DFT (PBE) gives cubic PbTiO3 (Pm-3m) a formation energy of -2.3 eV/atom. In the lab, PbTiO3 (P4mm) shows a formation enthalpy of -1194 kJ/mol (298 K, Kubaschewski's thermochemical tables).
DFT (PBE) predicts that B2 TiCu (Pm-3m, #221) has a bulk modulus of 128 GPa.
DFT (PBEsol) gives monoclinic Ti4Si3Ge (P2/m, #10) (+1.5% uniaxial strain along [100]) a calculated band gap of 0.0 eV.
DFT (PBEsol) gives triclinic Sn5Si3 (P1, #1) a longest distance from Sn to its first shell of neighbours of 3.108 Å.
WC predicts that orthorhombic Si3Ge2C3 (Cmm2, #35) (+1.5% biaxial strain in the (001) plane) (remark: doubtful: the gap is so narrow that the bands may be crossed or inverted) has a calculated smallest direct gap of 0.097 eV.
HSE06+D3(BJ) gives rhombohedral TiSiC2 (R3m, #160) a calculated band gap of 2.1 eV.
GW (G₀W₀@PBE) predicts that tetragonal MgScS2I (I-4m2, #119) (on the lattice of MgScSe2I) has a calculated band gap of 3.4 eV.
DFT (PBE) predicts that ScTiC2 (R-3m) (+1% uniaxial strain along [0001]) has a density of states within about 0.2 eV of the Fermi level of 0.445 states/eV per atom, a mean Fermi velocity of 5.492 10⁵ m/s, an energy relative to the unstrained cell of 0.902 meV/atom and a uniaxial stress, positive in tension of 2.704 GPa.